First-principles data

Y2SbO2 (I4/mmm) / DFT-r2SCAN / bulk modulus B 80 GPa
CdK2S4Sn (#121) / BLYP / m_e* 0.32 m_e
ZrTe2 (R-3m) / DFT (LDA) / average DOS within approximately ±0.2 eV of the Fermi level 0.351 states/eV per atom / mean Fermi speed 5.630 10⁵ m/s
AgBr4Cs3 (#221) / DFT-r2SCAN (remark: doubtful: the cell and its end members may not have kept one structure) / AgBr–CsBr mixing energy (Fm-3m endmembers as reference) 174.6 meV per atom
Cu4InSc (#216) / DFT-r2SCAN / cell volume per atom 14.4 Å³/atom
NiCN2 (Cmcm) / PET-OMat-S (machine-learned potential) / cell volume per atom 9.8 Å³/atom [observed: NiCN2 (P63/mmc): volume = 9.98 Å³/atom (293 K, diffraction)]
InLaN4Sc2 (#123), on the lattice of YSc2InN4 / DFT-r2SCAN / average distance from each atom to its closest neighbor 2.329 angstrom / mean bond length between the La site and its 6 nearest neighbours 2.331 angstrom
Cd2Pt (#63), on the lattice of PtAg2 / TM / average DOS within approximately ±0.2 eV of the Fermi level 0.307 states/eV per atom
Ba2HfO6Sc (#225) / PET-OMAD-S (machine-learned potential) / bulk modulus B 138 GPa
MoNiO3 (#148), -2% biaxial strain in the (0001) plane / DFT-HSE06 (remark: doubtful: the run may have ended in a false, metastable or unconverged electronic or spin state) / computed energy gap 0.00 eV
Ba2O5RbTa (#71), -0.8% biaxial strain in the (010) plane / r2SCANh / computed smallest valence-to-conduction band gap at the same k-point 4.675 eV
Mn2N (#58) / DFT-r2SCAN / cell volume per atom 10.0 Å³/atom
Rb2KNaAu4Se2S2 (Imm2) / DFT-r2SCAN / m_e* 0.42 m_e
Ge2Si2Sn (#8) / HSEsol / harmonic average of the effective mass of holes over crystal directions 0.142 m_e / SnSi4–SnGe4 mixing energy (C2/m endmembers as reference) 9.463 meV per atom
Zn2GeTe4 (I-42m), -1.5% uniaxial strain along [100] / DFT-HSE06 / computed smallest valence-to-conduction band gap at the same k-point 1.765 eV / E_strain 0.709 meV per atom / applied uniaxial stress (σ > 0 for tension) -0.482 GPa
SSeSr2 (#123) / MS2 / computed energy gap 2.71 eV
HgMg2Te4Zn (#160) / DFT-PBEsol / cell volume per atom 32.3 Å³/atom
C40 VSi2 (P6222) / DFT-PBEsol / average DOS within approximately ±0.2 eV of the Fermi level 0.587 states/eV per atom
BeHgS4Zn2 (#160) / PET-OMAD-S+D3(BJ) (machine-learned potential) / cell volume per atom 18.7 Å³/atom
GeSe2 (I-42d) / SCAN+rVV10 / computed smallest valence-to-conduction band gap at the same k-point 1.988 eV [observed: GeSe2 (P21/c): band gap = 2.5 eV (crystalline)]
AgAlTe3Zn (#8) / DFT-PBEsol / arithmetic mean of the Voigt and Reuss shear moduli 19.06 GPa / E_VRH 50.69 GPa / Poisson's ratio from the Hill-averaged bulk and shear moduli 0.330 / polycrystalline longitudinal elastic wave velocity v_l 3.688 km s⁻¹ / S-wave velocity of the polycrystalline material 1.859 km s⁻¹
BPd2 (#58), +2% uniaxial strain along [001] / DFT-PBEsol (remark: without LO-TO splitting) / highest Γ-point phonon frequency 585 cm⁻¹
tetragonal O4SrW / sX-LDA / cell volume per atom 13.8 Å³/atom
BiClHg3I2 (#6) / DFT-HSE06 / computed smallest valence-to-conduction band gap at the same k-point 0.249 eV